| Crystal | Symmetry | Case | Functional | Average volume per atom [Å³/atom] | experiment |
|---|---|---|---|---|---|
| Be3Na2S4 | P-6m2, hexagonal | - | GGA-PBEsol | 19.9 | - |
| SnCuAg2 | Pmm2, orthorhombic | at 20 GPa | PET-MAD-S 1.6 (machine-learned potential) | 14.9 | - |
| greenockite (CdS) | - | - | optB88-vdW | 26.1 | volume 25.12 Å³/atom (diffraction) |
| matlockite PbFCl | - | -4.5% uniaxial strain along [001] | GGA-PBE | 21.0 | unstrained PbFCl (P4/nmm): volume 20.32 Å³/atom (diffraction) |
| Cd2AsI | R-3m | - | GGA-PBE | 27.9 | - |
| cristobalite-type BAsO4 | I-4 | -0.75% biaxial strain in the (110) plane | GGA-PBEsol | 11.5 | unstrained BAsO4 (I-4): volume 11.26 Å³/atom (diffraction) |
| BAl5N6 | R32, rhombohedral | - | GGA-PBE | 9.8 | - |
| MoNbN2 | P-6m2, hexagonal | at 7.5 GPa | MACE-MPA-0 (machine-learned potential) | 10.3 | - |
| Cd4SSeTe2 | Pm | at 2 GPa | GGA-PBE | 30.6 | - |
| Si | Pm-3m | at 10 GPa | LAK | 14.7 | Si (Fd-3m) at ambient pressure: volume 20.02 Å³/atom (diffraction) |
| Fe2CoPdNi4 | Pmmm | -2.25% uniaxial strain along [010] | EAM (force field) | 11.7 | - |
| HfN | P-6m2 | - | GGA-PBE | 12.0 | HfN (Fm-3m): volume 11.53 Å³/atom (diffraction) |
| SnSi2O6 | C2 | - | PET-OMAD-S+D3(BJ) (machine-learned potential) | 13.5 | - |
| WTiO5 | I4mm, tetragonal | at 3 GPa | PET-MAD-S 1.6+D3(BJ) (machine-learned potential) | 16.7 | - |
| Hg3Os4Si3 | C2/m, monoclinic | - | PET-MAD-S 1.6 (machine-learned potential) | 17.2 | - |
| In3NSb2 | Immm, orthorhombic | at 1.5 GPa | LDA | 21.7 | - |
| BiWI | P-6m2, hexagonal | - | rev-vdW-DF2 | 25.5 | - |
| AlInCs2H6 | Fm-3m, cubic | - | revPBE | 18.4 | - |
| TiPdSi2 | P21/m | at 9 GPa | optB88-vdW | 14.5 | - |
| TiMg2SiO6 | R-3, rhombohedral | R-3 order with 0% unlike pairs | rigid-ion Morse (force field) | 10.0 | - |
| TiHfRu4Si4 | P4/mmm, tetragonal | - | r²SCAN | 15.2 | - |
| cubic LaAlO3 | Pm-3m | - | PBE+D4 | 10.8 | volume 11.08 Å³/atom (diffraction) |
| ordered GaSe0.75S0.25 | P3m1, trigonal | -1% biaxial strain in the (0001) plane | PBE+D3(BJ) | 23.5 | - |
| SnPbBi2O6 | Pmm2, orthorhombic | - | SevenNet-l3i5 (machine-learned potential) | 17.4 | - |
| Y2GeSiO7 | Cm, monoclinic | +3% uniaxial strain along [001] | r²SCAN | 13.7 | - |
| ordered Mg2Si0.5Ge0.5 | P4/mmm, tetragonal | +3% uniaxial strain along [100] | r2SCAN+D3(BJ) | 21.3 | - |
| zinc-blende CdSe | F-43m, cubic | - | PBE+D3 | 28.8 | CdSe (P63mc): volume 28.05 Å³/atom (diffraction) |
| fluorite TiO2 | - | - | PET-OMat-S (machine-learned potential) | 9.4 | TiO2 (P42/mnm): volume 10.41 Å³/atom (diffraction) |
| TaScO4 | Cmmm, orthorhombic | - | LDA | 11.5 | - |
| Ti2SrBaO6 | Pmm2, orthorhombic | - | GGA-PBEsol | 12.3 | - |
| fluorite-type SnO2 | Fm-3m, cubic | - | LDA | 10.6 | SnO2 (P42/mnm): volume 11.92 Å³/atom (diffraction) |
| C54 TiSi2 | Fddd | at 6 GPa | revPBE | 13.7 | TiSi2 (Fddd) at ambient pressure: volume 14.14 Å³/atom (diffraction) |